Simulation summary

We ran HISS on KLiO (F-43m) and found that its volume is 16 Å^3/atom.
When ZrMo2B2 (I4/mmm) is calculated with SevenNet-0 (machine-learned potential), the volume is 13 Å^3/atom.
When TaWMo2S8 (P3m1) is calculated with LDA, the volume is 17 Å^3/atom.
When Y3Sc2Ga2N7 (I4/mmm) is calculated with r2SCAN+D3(BJ), the volume is 12 Å^3/atom.
When Sn4TiS4Se6 (P3m1) is calculated with PET-OMAD-S+D3(BJ) (machine-learned potential), the volume is 22 Å^3/atom.
We ran r2SCAN on B1 ZnS and found that its volume is 16 Å^3/atom. As measured, ZnS (4-layer polytype, P63mc) has a volume of 19.81 Å³/atom (diffraction).
When SnGeSi (C2/m) (-1.6% (100) biaxial strain) is calculated with HSE06, the volume is 25 Å^3/atom.
When PbSbO2F (P2_1/m) is calculated with SevenNet-0 (machine-learned potential), the volume is 19 Å^3/atom.
When rutile SnO2 (P4_2/mnm) is calculated with HSE06, the volume is 12 Å^3/atom. Experiment gives it a volume of 11.91 Å³/atom (diffraction).
When InGa2Te2Se (Cm) (-3% biaxial strain in the (001) plane) is calculated with r2SCAN+rVV10, the volume is 30 Å^3/atom.
When Mg2Cd3Te5 (I-4m2) (+0.8% uniaxial strain along [100]) is calculated with PBEsol, the volume is 34 Å^3/atom.
We ran r2SCAN on L21 YAg2In and found that its volume is 21 Å^3/atom. In experiments on YAg2In (Fm-3m), the volume is 20.66 Å³/atom (diffraction).
When Zr2WMo3N6 (P312) is calculated with r2SCAN, the volume is 11 Å^3/atom.
We ran PBEsol on MgCd2S3 (P-3m1) (-1% (0001) biaxial strain) and found that its volume is 19 Å^3/atom.
When MnCo3Ga4 (P4/mmm) (+2% uniaxial strain along [001]) is calculated with HSE06, the volume is 13 Å^3/atom.
We ran r2SCAN on NbO (Pm-3m) (under uniaxial strain of -1% in the [111] direction) and found that its volume is 12 Å^3/atom. Measurements on unstrained NbO (Pm-3m) find a volume of 12.44 Å³/atom (diffraction).
When BaLaPd2Sb2 (P-3m1) is calculated with vdW-DF3-opt1, the volume is 27 Å^3/atom.
When CsO3Br (R3m) is calculated with SevenNet-0 (machine-learned potential), the volume is 22 Å^3/atom.
We ran PBEsol on HgZn2CdSSe3 (Cm) and found that its volume is 24 Å^3/atom.
When CaGe4O9 (C2) (+1% (010) biaxial strain) is calculated with LDA, the volume is 12 Å^3/atom.
When SrPdMg (P-6m2) is calculated with SevenNet-l3i5 (machine-learned potential), the volume is 27 Å^3/atom.
When Ba3SeO6 (R-3) is calculated with PBEsol, the volume is 16 Å^3/atom.
When SrInSnH (P3m1) is calculated with PBEsol, the volume is 24 Å^3/atom.
We ran BEEF-vdW on defect chalcopyrite HgGa2S4 and found that its volume is 24 Å^3/atom. When HgGa2S4 (I-4) is measured, the volume is 22.21 Å³/atom (diffraction).
When Mg2Cd2S3Se (R3m) is calculated with PBEsol, the volume is 24 Å^3/atom.
We ran PBEsol on Ca2Ni3As (R-3m) and found that its volume is 15 Å^3/atom.
We ran rVV10 on Zr3S4Te2 (P-3m1) (pressurized to 1.5 GPa) and found that its volume is 25 Å^3/atom.
We ran r2SCAN on Ti2Ru3Al (P4/mmm) and found that its volume is 14 Å^3/atom.
When Hf2TaWSi2 (P-4m2) is calculated with HSE06, the volume is 17 Å^3/atom.
When BaLa2Ru (R3m) is calculated with PBEsol, the volume is 36 Å^3/atom.
When Au3In (Pmmn) is calculated with optB88-vdW, the volume is 19 Å^3/atom. Experiment gives it a volume of 17.98 Å³/atom (diffraction).
When antiperovskite La3InO (Pm-3m) (at 0.5 GPa) is calculated with MACE-MPA-0 (machine-learned potential), the volume is 26 Å^3/atom.